DFT results

Formula & Symmetry & System & Theory & Remark & Result & experimental value \\
\hline
D023 ZrAl3 & I4/mmm & (100) surface, 10.0 Å film & DFT-PBE & - & N(E) within ~0.2 eV of E$_{F}$ 0.431 states/eV per atom & - \\
ZnAu$_{2}$SiO$_{4}$ & P$\bar{3}$m1 & V$_{\mathrm{Zn}}^{0}$ center, 32-atom supercell, referenced to the pure elements & PBE+D3 & doubtful: it includes the strain energy of another functional's geometry & formation energy E$_{f}$ 5.11 eV & - \\
Mn$_{2}$ZnO$_{4}$ & I4$_{1}$/amd & V$_{\mathrm{Zn}}^{0}$ center, 28 atoms/cell & DFT-PBEsol & not the ground state & mean outward relaxation of the nearest neighbours around the defect 0.314 Å; maximum atomic displacement in the host lattice 0.486 Å & - \\
NbTaLi$_{2}$O$_{6}$ & R3 & V$_{\mathrm{Nb}}^{0}$ center, 40 atoms/cell & DFT-PBE & - & total spin moment per cell 5 μ_B; largest atomic spin magnetic moment 0.943 μ_B & - \\
Ti$_{4}$S$_{4}$TeSe$_{3}$ & P3m1 & - & PBE+D3(BJ) & - & enthalpy of formation -1.23 eV per atom & - \\
HfCo$_{2}$Si$_{2}$ & I4/mmm & - & RPBE & - & N(E) within ~0.4 eV of E$_{F}$ 0.533 states/eV per atom & - \\
In$_{5}$P$_{3}$As$_{2}$ & Cm & Sn$_{\mathrm{In}}$ center (site 3 of 3), substitution level 1/15 & DFT-r2SCAN & - & unit-cell edge length a 7.337 Å; unit cell dimension b 21.19 Å; c-axis length 4.261 Å; average distance from the dopant site to its 4 nearest neighbors 2.632 Å; relative change in volume per atom 1.144 % & - \\
SnHfS$_{4}$ & P2/m & two-dimensional structure, 1 monolayer & r2SCAN+rVV10 & - & calculated E$_{g}$^dir 1.419 eV & - \\
LaAg$_{2}$Mg & Fm$\bar{3}$m & - & r2SCAN+D4 & - & N(E) within ~0.2 eV of E$_{F}$ 0.870 states/eV per atom; ⟨v$_{F}$⟩ 4.279 10⁵ m/s & - \\
layered hexagonal AlN & P63/mmc & (10-10) surface, 8.6 Å film & PBE0@PBE & - & calculated E$_{g}$^dir 3.773 eV & AlN (F-43m): smallest direct gap 5.93 eV (film, spectroscopic ellipsometry) \\
TiTa2NbO8 & Imm2 & (010) surface, 3.4 Å film & DFT-r2SCAN & - & work function 4.77 eV & - \\
Ba3Pb2Ge7 & C2/m & - & PET-OMAD-S (machine-learned potential) & - & enthalpy of formation -0.29 eV per atom & - \\
Ni$_{3}$Pd$_{2}$PtSi$_{3}$ & Amm2 & Pt$_{\mathrm{Si}}^{0}$ center (next to 6 Ni, 2 Pd and 1 Pt), 36 atoms/cell & DFT-r2SCAN & - & N(E) within ~0.4 eV of E$_{F}$ 0.368 states/eV per atom & - \\
MgZnO2 & P4/mmm & - & DFT-PBE & - & atomic volume 9.9 Å3/atom & - \\
Au$_{2}$Pd & I4/mmm & Pd$_{\mathrm{i}}^{0}$ center, 27 atoms/cell & DFT-PBE & - & maximum atomic displacement in the host lattice 1.120 Å & - \\
HfTi$_{2}$CN$_{2}$ & Imm2 & Mo$_{\mathrm{Ti}}$ center (site 2 of 2), substitution level 1/10 & DFT-r2SCAN & - & N(E) within ~0.4 eV of E$_{F}$ 0.328 states/eV per atom & - \\
vysotskite (PdS) & P4$_{2}$/m & As$_{\mathrm{S}}$ center, substitution level 1/16 & DFT-PBE & doubtful: it includes the strain energy of another functional's geometry & substitution energy E$_{sub}$ 1.03 eV & - \\
Sn$_{2}$GeSeTe$_{2}$ & P3m1 & - & DFT-PBEsol & - & enthalpy of formation -0.26 eV per atom & - \\
PtCu & - & (11-20) film, about 10 Å thick ({110} on the underlying cubic axes), with Ag for the outermost Cu & DFT-PBEsol & - & N(E) within ~0.2 eV of E$_{F}$ 0.625 states/eV per atom & - \\
AuKS & Cmcm & Bi$_{\mathrm{S}}$ center, substitution level 1/8 & optB86b-vdW & - & total spin moment per cell 0.999 μ_B; largest atomic spin magnetic moment 0.413 μ_B & - \\
MoWO$_{5}$ & Amm2 & - & vdW-DF2 & - & N(E) within ~0.2 eV of E$_{F}$ 0.299 states/eV per atom & - \\
SnS$_{2}$ (001) & Fd$\bar{3}$m & 10.5 Å slab & revPBE+D3 & - & ionisation energy 5.89 eV & SnS2 (2H polytype, hexagonal layered, P-3m1): ionisation energy 6.44 eV (single crystal, (001) face, 300 K, XPS valence band and secondary electron cut-off) \\
WN (10$\bar{1}$0) & P6$_{3}$mc & 10.1 Å slab & DFT (LDA) & - & N(E) within ~0.4 eV of E$_{F}$ 0.622 states/eV per atom & - \\
BiSbTe3 & - & neutral Sb-on-Te antisite (next to 4 Bi and 2 Sb) in a sheet, 20-atom cell & DFT-PBE & doubtful & total spin moment per cell 0.322 μ_B; largest atomic spin magnetic moment 0.046 μ_B & - \\